1. Mg2FeH6 [Fm-3m]: PBE volume 7.3 Å³ per atom [measured: volume 7.38 Å³/atom (diffraction)]
2. clinopyroxene MgGeO3 [C2/c]: PBEsol volume 10.9 Å³ per atom [measured: volume 10.88 Å³/atom (293 K, diffraction)]
3. In2HfZrSi2 [P-3m1]: PBE volume 19.5 Å³ per atom
4. Al4Te2SeS [P3m1]: MACE-MPA-0+D3(BJ) (machine-learned potential) volume 26.6 Å³ per atom
5. C15 ZrFe2 [Fd-3m]: revPBE volume 14.8 Å³ per atom [measured: volume 14.83 Å³/atom (diffraction)]
6. Zn4Se3Te [Cm]: MACE-MPA-0+D3(BJ) (machine-learned potential) volume 24.1 Å³ per atom
7. fluorite-type SnO2 [Fm-3m]: SevenNet-l3i5 (machine-learned potential) volume 11.3 Å³ per atom [measured: SnO2 (P42/mnm): volume 11.92 Å³/atom (diffraction)]
8. α′-CoFe, +2% strain applied along the [111] axis: EAM (force field) volume 11.5 Å³ per atom [measured: unstrained CoFe (Pm-3m): volume 11.66 Å³/atom (diffraction)]
9. Y2Sc3InN6 [Cm]: PBE volume 12.9 Å³ per atom
10. B2 MgSc: WC volume 22.6 Å³ per atom
11. WMo [Cmme]: EAM (force field) volume 15.8 Å³ per atom
12. Cu2NiAg [F-43m], pressure: 10 GPa: PBEsol volume 11.9 Å³ per atom
13. Na3AsS4 [P-42_1c], +2.4% biaxial strain parallel to (100): MACE-MPA-0 (machine-learned potential) volume 23.5 Å³ per atom
14. Ni3Pd [P-3m1]: PET-OMat-S (machine-learned potential) volume 12.1 Å³ per atom
15. 2H delafossite CuAlO2: PBE volume 10.3 Å³ per atom [measured: volume 9.99 Å³/atom (diffraction)]
16. Ba2TiPbO6 [Fm-3m], -3.6% biaxial strain in the (001) plane: PBEsol volume 13.4 Å³ per atom
17. ScAlN2 [P4/mmm], at 6 GPa: PET-OMat-S (machine-learned potential) volume 9.9 Å³ per atom
18. Mg3HgO4 [P2/m]: r2SCAN volume 10.8 Å³ per atom
19. In2SeS [Pmn2_1]: PET-MAD-S 1.6 (machine-learned potential) (remark: doubtful: it relaxed to a cell whose proportions differ from the given one's by over 8%) volume 26.2 Å³ per atom
20. GeSi2N4 [P21/m], -0.5% biaxial strain in the (100) plane: GFN1-xTB (tight binding) volume 11.8 Å³ per atom
21. VNbC2 [Imma]: PBE volume 10.2 Å³ per atom
22. Hf2Ti3N5 [C2/m], -1% biaxial strain in the (001) plane: r2SCAN volume 10.3 Å³ per atom
23. VTaO4 [I-4m2], spins alternating (001) planes: PBEsol volume 12.1 Å³ per atom
24. HfSnO4 [Cm]: r2SCAN volume 14.3 Å³ per atom
25. TaNbO4 [P21/c]: r2SCAN volume 11.8 Å³ per atom
26. V2Cd9Ga3 [P-3m1]: PBE volume 20.9 Å³ per atom
27. In2Si2O7 [C2/m]: PET-OMat-S (machine-learned potential) volume 12.4 Å³ per atom [measured: volume 11.89 Å³/atom (300 K, diffraction)]
28. PtAg [P6_3/mmc]: LDA volume 15.3 Å³ per atom
29. Ga3AlN4 [Cm]: SevenNet-l3i5 (machine-learned potential) volume 11.4 Å³ per atom
30. NbMoReWS8 [Pmm2], +2% biaxial strain parallel to (010): LDA volume 17.4 Å³ per atom
31. GeSi13 [Cm]: MACE-MPA-0 (machine-learned potential) volume 20.6 Å³ per atom
32. SnMoSe2S2 [P3m1]: PBE+D3(BJ) volume 20.8 Å³ per atom